crystal  symmetry  theory  atomic volume [Å3/atom]  expt.
W5Pd4Si4  I4/m  DFT-PBE  15  -
orthorhombic V3BC  Cmcm  DFT-r2SCAN  10  -
LaIr2Si2  P4/nmm  DFT-PBE  18  LaIr2Si2 (I4/mmm): volume 17.18 Å³/atom (diffraction)
SbBr2F  P21  r2SCAN+D4  29  -
orthorhombic ZnThO3  Pnma  DFT-r2SCAN  13  -
tetragonal ZnP4  P4_12_12  DFT-r2SCAN  18  -
triclinic La2NiCrO6  P-1  DFT-r2SCAN  12  -
monoclinic MnNi2P2  P2_1/m  r2SCAN+rVV10  14  -
hexagonal NaCu4Te3  P-6m2  DFT-r2SCAN  22  -
orthorhombic CsH2AsO4  -  DFT-PBEsol  16  volume 15.72 Å³/atom (diffraction)
monoclinic RbAcGeSe4  P2_1  r2SCAN+rVV10  32  -
Cs3NiO2  P42/mnm  DFT-PBE  29  -